Calculated properties

crystal & symmetry & method & remark & formation energy [eV per atom] & expt. \\
\hline
ordered Hf0.5Ti0.5MnCu4Ga2 & I4/mmm, tetragonal & PET-OMat-S (machine-learned potential) & - & -0.14 & - \\
Mg3MoN4 & C2/m, monoclinic & LDA & doubtful: it includes the strain energy of another functional's geometry & -1.08 & - \\
Hf3Ti2Sb3 & P63/mcm & rMS-RPBEl & doubtful: it includes the strain energy of another functional's geometry & -0.57 & - \\
PdCo2NiGe2 & P3m1 & SevenNet-0 (machine-learned potential) & - & -0.26 & - \\
K2NiF6 & Fm-3m, cubic & r2SCAN+rVV10 & - & -2.53 & formation enthalpy = -1963 kJ/mol (at 298 K, by solution calorimetry) \\
Co7Pt3 & C2/m & r2SCAN & - & -0.10 & - \\
VSiTe & P4/nmm, tetragonal & LDA & doubtful: it includes the strain energy of another functional's geometry & -0.37 & - \\
MgNi2Si2 & I4/mmm, tetragonal & MACE-MPA-0 (machine-learned potential) & - & -0.42 & - \\
Co3Ni & I4/mmm, tetragonal & PBEsol & - & 0.00 & - \\
ordered AlTa0.5Nb0.5O4 & Cm, monoclinic & rev-vdW-DF2 & doubtful: it includes the strain energy of another functional's geometry & -3.10 & - \\
Mg2ZnSi & Amm2, orthorhombic & MS-PBEl & doubtful: it includes the strain energy of another functional's geometry & -0.03 & - \\
ordered NiNb2S4Te1.5Se0.5 & P1, triclinic & rVV10 & - & -0.76 & - \\
ordered BaSn0.75Ge2.25 & Cm, monoclinic & r2SCAN & - & -0.36 & - \\
CaMgCu2P2 & P-3m1, trigonal & PET-OMAD-S (machine-learned potential) & - & -0.69 & - \\
Cd2TaNbO7 & Cm, monoclinic & LDA & doubtful: it includes the strain energy of another functional's geometry & -2.38 & - \\
In4NPAs2 & Pmm2 & WC & doubtful: it includes the strain energy of another functional's geometry & -0.05 & - \\